DFT results

Formula, Symmetry, System, Functional, Remark, Result, experimental value
Ta2V2WCr, P4mm, -, PET-OMat-S (machine-learned potential), -, shear modulus (Hill average) 37.70 GPa; Young's modulus (Hill average) 106.5 GPa; elastic constant C11 300.5 GPa; elastic constant C12 151.5 GPa; elastic constant C13 156.5 GPa; elastic constant C33 290.6 GPa, -
Pt1 S1 Te3 Ti1, Pm, -, vdW-DF2, doubtful: it includes the strain energy of another functional's geometry, formation energy -0.47 eV per atom, -
Mo2 Ni1 Ti3, P4/mmm, -, PBEsol, -, lowest optical phonon at the zone centre (negative if imaginary) 79.36 cm⁻¹, -
Ir5 V1, Cmmm, -, MACE-MPA-0 (machine-learned potential), -, formation energy -0.31 eV per atom, -
rhombohedral KNbO3, R3m, +4.5% uniaxial strain along [11-20], BLYP, -, volume 14.3 Å³ per atom, unstrained KNbO3 (P4mm): volume 12.98 Å³/atom (diffraction)
LaZn4Si3, P4/mmm, -, r2SCAN, -, calculated band gap 0.00 eV, -
Sb2 Si1 Zr1, Amm2, -, LDA, doubtful, density of states within about 0.2 eV of the Fermi level 0.128 states/eV per atom, -
C3 Si2 Zr1, Imm2, -, vdW-DF, -, volume 12.7 Å³ per atom, -
Na4ZnSb2, R-3m, -, HSE06, -, volume 32.6 Å³ per atom, -
Au1 Sb1 Sn1, F4̄3m, -, PET-OMat-S (machine-learned potential), -, shear modulus (Hill average) 8.37 GPa; Young's modulus (Hill average) 24.14 GPa; elastic constant C11 88.65 GPa; elastic constant C12 58.16 GPa; elastic constant C44 5.48 GPa; Poisson's ratio (Hill average) 0.441, -
HfNbPd4, Pmmm, -, r2SCAN+SOC, -, volume 16.3 Å³ per atom, -
Si, C2/m, +4.5% biaxial strain in the (001) plane, B3LYP, -, calculated smallest direct gap 1.152 eV, unstrained Si (phase not stated): smallest direct gap 3.4 eV (4 K)
molybdenum phosphide, P6̄m2, +0.8% [11̄00] uniaxial strain, PET-MAD-S 1.6 (machine-learned potential), -, lowest optical phonon at the zone centre (negative if imaginary) 340.1 cm⁻¹, -
Hf2 Pt1 S5 Se1, P3m1, -, HSE06+D3(BJ), -, lowest optical phonon at the zone centre (negative if imaginary) 27.08 cm⁻¹, -
MnCo2Ge, Fm-3m, "+1.6% uniaxial strain along [111], other dimensions held", WC, -, calculated band gap 0.00 eV, "unstrained MnCo2Ge (L21 Heusler, Fm-3m): band gap 0 eV (metallic, no gap)"
Na3ZnF6, R3, -, SevenNet-l3i5 (machine-learned potential), -, volume 13.7 Å³ per atom, -
InAl2P2N, Imm2, -, PBEsol, doubtful, hole mass (harmonic mean over directions) 0.501 m_e, -
magnesium germanium phosphide, I4̄2d, +0.8% [001] uniaxial strain, r2SCAN, without LO-TO splitting, highest zone-center phonon frequency 389 cm⁻¹, -
Cu1 Dy1 P2, I4̄m2, -, PET-OMat-S (machine-learned potential), -, elastic constant C44 65.62 GPa; Poisson's ratio (Hill average) 0.248; longitudinal speed of sound in a polycrystal 5.172 km/s; transverse speed of sound in a polycrystal 2.994 km/s; elastic Debye temperature 379.7 K, -
NaBa4CuC2O10, I-42m, at 12 GPa, r2SCAN, without LO-TO splitting, highest zone-center phonon frequency 1495 cm⁻¹, -
ordered Ba₀.₅Sr₀.₅AlGaO₄, P3̄, -0.5% (0001) biaxial strain, PBEsol, -, "energy relative to the unstrained cell 0.484 meV/atom; mean in-plane stress, positive in tension -1.117 GPa", -
Hg1 Pb4 S1 Te4, R3m, -, MN15-L, -, calculated smallest direct gap 0.812 eV, -
copper gallium oxide, C2/m, -, r2SCAN, -, lattice constant a 5.153 Å; lattice constant b 2.973 Å; lattice constant c 5.984 Å; density 6.252 g/cm³; mean distance to the nearest neighbour 1.890 Å; mean distance from Cu to its 2 nearest neighbours 1.856 Å, CuGaO2 (R-3m): density 6.034 g/cm³ (X-ray)
Br3 Cs1 K2, P3̄m1, -, PET-MAD-S 1.6+D3(BJ) (machine-learned potential), -, bulk modulus 15 GPa, -
Al2 As4 B1 Ga1, Pmm2, -, PET-OMat-S (machine-learned potential), -, shear modulus (Hill average) 47.62 GPa; Young's modulus (Hill average) 117.7 GPa; Poisson's ratio (Hill average) 0.236; Vickers hardness (empirical estimate) 7.190 GPa; longitudinal speed of sound in a polycrystal 5.662 km/s; transverse speed of sound in a polycrystal 3.329 km/s, -
CaFe2O4-type strontium indate, -, +0.8% (001) biaxial strain, r2SCAN, -, calculated band gap 2.51 eV, "unstrained SrIn2O4 (orthorhombic, Pnma): band gap 3.67 eV (powder, diffuse reflectance)"
Cs1 Rb1 S1, P4/nmm, -, SevenNet-0+D3(BJ) (machine-learned potential), -, bulk modulus 16 GPa, -
ordered Sc₀.₅Ga₀.₂₅Al₀.₂₅N, P4/mmm, -, BEEF-vdW, -, formation energy -1.10 eV per atom, -
As1 Bi1 O8 Ta2, P1̄, -, WC, -, hole mass (harmonic mean over directions) 1.365 m_e, -
Ga3 Mg1, P4/mmm, -, TM, -, formation energy -0.12 eV per atom, -
cyclohexaselenium (selenium), -, under an applied pressure of 2 GPa, rVV10, without LO-TO splitting, highest zone-center phonon frequency 199 cm⁻¹, "Se (trigonal, P3121) at ambient pressure: highest zone-centre phonon 233 cm⁻¹ (vibrational spectroscopy)"
lead tetrachloride, I4̄2m, under an applied pressure of 6 GPa, sX-LDA, -, calculated band gap 2.01 eV, -